{"formula": "Heusler TiCo₂Si", "xc": "SCAN", "net magnetization [μ_B/atom]": 0.50, "experimental value": "saturation moment per atom 0.4725 μB (polycrystal, 2 K, SQUID-VSM saturation magnetization)"}
{"formula": "tetragonal SrCuSeF", "sg": "#129", "xc": "AM05", "calculated E_gap [eV]": 1.43, "experimental value": "SrCuSeF (P4/nmm): band gap 2.8 eV (film, UV-vis-NIR optical transmission)"}
{"formula": "Ca2IrAgC", "sg": "P4/mmm", "xc": "SCAN", "atomic volume [A^3/atom]": 19.9}
{"formula": "ZnGa2STe2Se", "sg": "P1", "xc": "DFT-PBEsol", "remark": "doubtful", "low-frequency dielectric constant": 12.3}
{"formula": "cubic GaAl₃N₄", "sg": "#215", "case": "ε_biax = +1.5% in the (001) plane", "xc": "PET-MAD-S 1.6 (machine-learned potential)", "atomic volume [A^3/atom]": 10.8}
{"formula": "hexagonal VN", "sg": "#189", "case": "cell parameters taken from TiN", "xc": "SevenNet-0 (machine-learned potential)", "minimum optical phonon frequency ω_min at the Γ point (imaginary modes negative) [cm^-1]": -147.6}
{"formula": "trigonal Cd₂Pb₂SeTe₃", "sg": "#156", "xc": "WC", "direction-averaged hole mass m_h (harmonic mean) [mₑ]": 0.939}
{"formula": "trigonal Ge₃Ga₃Sb₃SeS₂", "sg": "#157", "xc": "r²SCAN+D3(BJ)", "remark": "doubtful", "direction-averaged hole mass m_h (harmonic mean) [mₑ]": 0.309}
{"formula": "trigonal B₃As₂Sb", "sg": "#156", "xc": "RPA@r²SCAN", "formation enthalpy [eV per atom]": 0.03}
{"formula": "monoclinic Mo₂S₂SeTe", "sg": "#8", "case": "ε_biax = -2% in the (100) plane", "xc": "rVV10", "minimum optical phonon frequency ω_min at the Γ point (imaginary modes negative) [cm^-1]": 107.6}
{"formula": "Al5AsSb4", "sg": "R3m", "xc": "PET-OMAD-S (machine-learned potential)", "elastic stiffness c44 [GPa]": 26.17, "Voigt-Reuss-Hill Poisson ratio ν_VRH": 0.268, "Vickers hardness H_V from an empirical formula [GPa]": 4.431, "speed of sound (longitudinal, polycrystalline) [km s⁻¹]": 4.719, "transverse acoustic velocity v_T in polycrystalline form [km s⁻¹]": 2.657, "Debye temperature from elastic constants [K]": 290.4}
{"formula": "Ta3ZrVN5", "sg": "P3m1", "xc": "DFT-r2SCAN", "phonon contribution to the basal-plane electrical resistivity at 300 K [micro-ohm cm]": 21.89, "phonon-limited electrical resistivity ρ_c at 300 K [micro-ohm cm]": 125.8, "e-ph coupling constant": 0.294, "electronic mean free path ℓ at 300 K [nm]": 13.61}
{"formula": "cubic TiVMoPt", "sg": "#216", "xc": "DFT-HSE06", "DOS within ~0.2 eV of E_F [states/eV per atom]": 0.828, "average electron speed at the Fermi level [10⁵ m/s]": 3.064}
{"formula": "SrZrSb", "sg": "I4/mmm", "xc": "MACE-MPA-0 (machine-learned potential)", "formation enthalpy [eV per atom]": -0.70}
{"formula": "trigonal SrMgZn₂Ge₂", "sg": "#164", "case": "ε_biax = -1.6% in the (0001) plane", "xc": "DFT-r2SCAN", "minimum optical phonon frequency ω_min at the Γ point (imaginary modes negative) [cm^-1]": 54.83}
{"formula": "rhombohedral Rb₄SeTe", "sg": "#166", "xc": "DFT-PBEsol", "minimum optical phonon frequency ω_min at the Γ point (imaginary modes negative) [cm^-1]": 35.62, "average high-frequency dielectric constant": 3.479, "orientationally averaged refractive index in the long-wavelength limit": 1.865}